{"compound": "cubic LiYAl2", "space_group": "Fm-3m, cubic", "method": "r2SCAN", "formation energy [eV per atom]": -0.23}
{"compound": "monoclinic BiCdSe2Cl", "space_group": "C2/m, monoclinic", "method": "r2SCAN+rVV10", "volume [Å³ per atom]": 26.3}
{"compound": "Be2As2Te", "space_group": "P2221", "system": "temperature: 300, grain: 50", "method": "Boltzmann equation in PET-MAD, on a structure that the potential relaxed and DFT didn't", "mean lattice thermal conductivity at 300 K by the Boltzmann equation in a learned potential [W/(m K)]": 20.46, "lattice thermal conductivity in its best direction at 300 K by the Boltzmann equation in a learned potential [W/(m K)]": 23.42, "lattice thermal conductivity in its worst direction at 300 K by the Boltzmann equation in a learned potential [W/(m K)]": 18.83, "ratio of the best direction's lattice thermal conductivity to the worst's at 300 K by the Boltzmann equation in a learned potential": 1.24, "mean lattice thermal conductivity with one isotope of each element at 300 K by the Boltzmann equation in a learned potential [W/(m K)]": 21.50, "mean width of the phonons, as a share of their frequency, at 300 K by the Boltzmann equation in a learned potential [%]": 0.4}
{"compound": "cubic Zr3Sn", "space_group": "Pm-3m, cubic", "experiment": "Zr3Sn (A15, Pm-3n): band gap 0 eV (a metal, no gap)", "method": "PBEsol", "calculated band gap [eV]": 0.00}
{"compound": "InAlSe2S", "space_group": "R3m", "method": "r2SCAN", "density [g/cm³]": 4.47, "energy above competing phases [meV/atom]": 75, "cohesive energy [eV/atom]": 3.66}
{"compound": "L12 LaTl3", "method": "phonons alone in r2SCAN, at 300 K", "mean free path of electrons at 300 K in r2SCAN [nm]": 6.5}
{"compound": "cubic K6SiO4Br2", "space_group": "F-43m, cubic", "method": "r2SCAN+rVV10", "formation energy [eV per atom]": -1.95}
{"compound": "tetragonal PbS2", "space_group": "I4/mcm, tetragonal", "method": "HSE06", "calculated band gap [eV]": 0.45}
{"compound": "orthorhombic Tl2SnO3", "space_group": "Pnma, orthorhombic", "method": "r2SCAN+rVV10", "net magnetic moment [μB per atom]": 0.00}
{"compound": "tetragonal LiAlO2", "space_group": "P4/nmm, tetragonal", "method": "r2SCAN", "electronic permittivity": 2.65}
{"compound": "GaTeI", "space_group": "Pnnm", "system": "gap: own, wavelength: 589, thickness: 500", "method": "r2SCAN+rVV10", "calculated height of the onset of absorption above the band gap [eV]": 0.16, "calculated Kane energy of the transition across the least direct gap [eV]": 0.00, "spread of the onset of absorption between polarisations [eV]": 0.26, "absorption coefficient at 589 nm [per μm]": 2.23, "limiting solar efficiency of a film 500 nm thick [%]": 20.4, "refractive index at 589 nm": 3.31}
{"compound": "hexagonal SrBe3O4", "space_group": "P-62c, hexagonal", "method": "HSE06", "calculated least direct gap [eV]": 5.73}
{"compound": "hexagonal SrTlPb", "space_group": "P6_3/mmc, hexagonal", "method": "r2SCAN", "width of the hyperbolic range of photon energy [eV]": 0.00, "chroma C*": 1, "lightness L*": 86, "redness a*": 1, "yellowness b*": 1, "least plasma energy over polarisations [eV]": 4.61}
{"compound": "cubic Mg5Pd4As3", "space_group": "P-43m, cubic", "method": "r2SCAN", "net magnetic moment [μB per atom]": 0.00}
{"compound": "Cu3Sb", "space_group": "Cmcm", "method": "PBEsol", "volume [Å³ per atom]": 14.6}
{"compound": "CdPO3", "space_group": "P-31m", "method": "vdW-DF3-opt2", "volume [Å³ per atom]": 14.1}
{"compound": "PbCl2-type CaCl2", "method": "HSE06", "net magnetic moment [μB per atom]": 0.00}
{"compound": "monoclinic Ga2B4O9", "space_group": "C2/m, monoclinic", "method": "r2SCAN", "remark": "without LO-TO splitting", "highest zone-center phonon frequency [cm⁻¹]": 1476}
{"compound": "monoclinic Na3LuTiO5", "space_group": "C2/m, monoclinic", "method": "HSE06, of the electrons alone, at long wavelengths", "birefringence": 0.230, "refractive index": 1.865}
{"compound": "Th2OsC2", "space_group": "I4/mmm", "method": "vdW-DF3-opt2", "density [g/cm³]": 12.45, "states at Fermi level [per eV per atom]": 0.495}
{"compound": "cubic PdAs", "space_group": "Fm-3m, cubic", "system": "wavelength: 532, thickness: 10", "method": "PBEsol", "yellowness b*": 17, "chroma C*": 17, "share of sunlight that a flat surface absorbs [%]": 17, "transmittance of daylight through a film 10 nm thick [%]": 39, "width of the hyperbolic range of photon energy [eV]": 0.00, "contrast of the reflectance between polarisations at 532 nm [points]": 0}
{"compound": "monoclinic CsAsO2", "space_group": "Cc, monoclinic", "system": "gap: HSE06, wavelength: 589, thickness: 500", "method": "an independent-particle absorption spectrum (r2SCAN+rVV10, shifted to HSE06's gap)", "Abbe number": 27.4}
{"compound": "VReO6", "space_group": "C2", "method": "r2SCAN", "calculated band gap [eV]": 2.15}
{"compound": "rhombohedral ordered SbI1.5Cl1.5", "space_group": "R3, rhombohedral", "method": "r2SCAN+rVV10", "net magnetic moment [μB per atom]": 0.00}
{"compound": "demicheleite-(I) (BiSI)", "method": "r2SCAN with spin-orbit coupling", "spin splitting at the valence edge in r2SCAN [meV]": 0.000, "Rashba coefficient of the valence edge in r2SCAN [eV Å]": 0.00, "spin splitting at the conduction edge in r2SCAN [meV]": 0.000, "Rashba coefficient of the conduction edge in r2SCAN [eV Å]": 0.00, "valley splitting of the valence edge in r2SCAN [meV]": 0.000}
{"compound": "Pd2AgAu", "space_group": "I4/mmm", "method": "linear response in PBEsol", "electron-phonon coupling λ": 0.13}
{"compound": "orthorhombic Ca2MgP2", "space_group": "Pnma, orthorhombic", "system": "start: r²SCAN", "method": "G0W0@r2SCAN", "least direct gap by G0W0 from r2SCAN [eV]": 2.52, "excess of the least direct gap over the band gap by G0W0 from r2SCAN [eV]": 0.00}
{"compound": "tetragonal YRu2Si2", "space_group": "I4/mmm, tetragonal", "method": "a learned potential, at 300 K with vibrations, on a structure that the potential relaxed and DFT didn't", "volume at 300 K with vibrations by a learned potential [Å³ per atom]": 16.43}
{"compound": "rhombohedral BaAg2Au2Sb2", "space_group": "R-3m, rhombohedral", "method": "r2SCAN", "density [g/cm³]": 9.57, "cohesive energy [eV/atom]": 3.16, "states at Fermi level [per eV per atom]": 0.156}
{"compound": "BaMgSi", "space_group": "P4/nmm", "experiment": "volume 27.88 Å³/atom (diffraction)", "method": "r2SCAN", "volume [Å³ per atom]": 28.4}
{"compound": "tetragonal ZrCuGeAs", "space_group": "P4/nmm, tetragonal", "method": "r2SCAN", "volume [Å³ per atom]": 16.6}
{"compound": "cubic CaPb", "space_group": "Pm-3m, cubic", "experiment": "CaPb (P4/mmm): formation enthalpy -28.6 kcal/mol, or -0.62 eV/atom (298 K)", "method": "r2SCAN", "formation energy [eV per atom]": -0.64}